At the GGA-PBEsol level, La<sub>2</sub>PtSe (R-3m) shows a mean atomic volume of 27.4 Å³ per atom.
At the optB86b-vdW level, a 2D sheet of BaSeS (Cmcm) (2 monolayers) shows an IP of 4.70 eV.
According to r²SCAN, the (001) surface of AgCuAu2Sn2 (Immm) (20.3 Å film) has a surface energy σ of 0.74 J m⁻².
At the r2SCAN+SOC level, the V<sub>Zn</sub><sup>0</sup> defect (next to 1 Se and 3 Te) in CdZn<sub>2</sub>Se<sub>2</sub>Te (P3m1) (vs. pure elements, 24 atoms/cell) (remark: doubtful: it includes the strain energy of another functional's geometry) shows an E<sub>f</sub> of 2.62 eV.
According to BEEF-vdW, the (100) surface of MnPt2Cu6 (C2/m) (21.0 Å film) (remark: not the ground state; doubtful: it includes the strain energy of another functional's geometry) has a surface energy σ of 1.55 J m⁻².
According to r2SCAN+SOC, the (100) surface of BaMg2Si2 (I4/mmm) (13.8 Å film) has a surface energy σ of 0.95 J m⁻².
At the r²SCAN level, Al<sub>5</sub>GaPAs<sub>2</sub>Sb<sub>3</sub> (Cm) shows a directional harmonic mean hole mass ⟨1/m<sub>h</sub>*⟩⁻¹ of 0.221 mₑ and an alloy formation enthalpy from the Cm parent compounds Ga<sub>6</sub>PAs<sub>2</sub>Sb<sub>3</sub> and Al<sub>6</sub>PAs<sub>2</sub>Sb<sub>3</sub> of 9.954 meV per atom.
At the WC level, a thin film exposing the (0001) face of Au<sub>3</sub>Sb<sub>2</sub> (thickness ≈ 8 Å) (remark: doubtful: the pseudopotential, basis or grid may have caused an error) shows an E<sub>vac</sub> − E<sub>F</sub> of 3.89 eV.
At the WC level, KScTe<sub>4</sub> (P4/nbm) shows a calculated band gap of 0.00 eV.
At the r²SCAN level, CsNa<sub>2</sub>H<sub>3</sub> (Immm) shows an E<sub>f</sub> of -0.27 eV/atom.
According to HSE, AuAg<sub>4</sub>In(100) surface (C2/m) (17.3 Å thick) (remark: doubtful: it includes the strain energy of another functional's geometry) has a surface energy σ of 0.84 J m⁻².
According to r²SCAN, the Se<sub>Ge</sub> defect in Ni<sub>2</sub>GeO<sub>4</sub> (Fd-3m) (1 of 8 replaced) has a M<sub>tot</sub> per cell of 32 μ_B and a highest spin moment of any atom of 1.678 μ_B.
According to r²SCAN, CrSb<sub>3</sub>S<sub>8</sub> (R-3m) has an electronic DOS in a window of about ±0.4 eV centered on the Fermi energy of 0.289 states/eV per atom, a spin polarization near the Fermi level of -9.19 % and a highest spin moment of any atom of 2.586 μ_B.
According to r²SCAN, the V<sub>P</sub><sup>0</sup> defect in UNi<sub>2</sub>P<sub>2</sub> (I4/mmm) (cell size N<sub>atoms</sub> = 25) (remark: doubtful) has an electronic DOS in a window of about ±0.4 eV centered on the Fermi energy of 0.824 states/eV per atom, a spin polarization near the Fermi level of 23.40 %, a M<sub>tot</sub> per cell of 6.046 μ_B and a highest spin moment of any atom of 2.156 μ_B.
According to r2SCAN+SOC, LuCuAl(10-10) surface (P-62m) (18.1 Å thick) (remark: doubtful) has an electronic DOS in a window of about ±0.2 eV centered on the Fermi energy of 0.505 states/eV per atom.
According to MACE-MPA-0 (machine-learned potential), the Pb<sub>Na</sub> defect (site 3 of 3) in Na<sub>3</sub>InCl<sub>6</sub> (R3) (1 of 9 replaced) has a substitution energy E<sub>sub</sub> of 2.16 eV.
At the HISS level, the (100) surface of Mg3Y2Co2 (Cmmm) (3.7 Å film) (remark: doubtful) shows an E<sub>vac</sub> − E<sub>F</sub> of 3.21 eV.
According to r2SCAN+D3(BJ), Sn<sub>2</sub>TaSe<sub>6</sub> (R-3) has an electronic DOS in a window of about ±0.4 eV centered on the Fermi energy of 0.252 states/eV per atom.
At the rVV10 level, a sheet of Sb6S4Te5 (Cm) (2 layers) (remark: doubtful) shows an IP of 5.10 eV.
At the optB86b-vdW level, Sb_Si (site 1 of 2) in monoclinic LaYSiO₅ (Pc) (1 out of 4) shows a M<sub>tot</sub> per cell of 1 μ_B and a highest spin moment of any atom of 0.193 μ_B.
According to r2SCAN+D3(BJ), the O<sub>N</sub> defect (site 1 of 6) in In<sub>5</sub>Al<sub>3</sub>N<sub>8</sub> (Pm) (1 of 16 replaced) has a substitution energy E<sub>sub</sub> of -2.01 eV.
According to HSE, the Si<sub>Bi</sub> defect in LaAu<sub>9</sub>Bi<sub>2</sub> (C2/m) (1 of 6 replaced) has an electronic DOS in a window of about ±0.4 eV centered on the Fermi energy of 0.351 states/eV per atom.
According to r²SCAN, stannite-type Cu<sub>2</sub>ZnSnS<sub>4</sub> has a compression modulus of 77 GPa. As measured, Cu2ZnSnS4 (ordered kesterite, I-4) has a bulk modulus of 74 GPa (300 K, high-pressure powder XRD).
At the r²SCAN level, InGaAl₂S₆ (indium gallium aluminum sulfide) (R3) shows an E<sub>f</sub> of -0.93 eV/atom.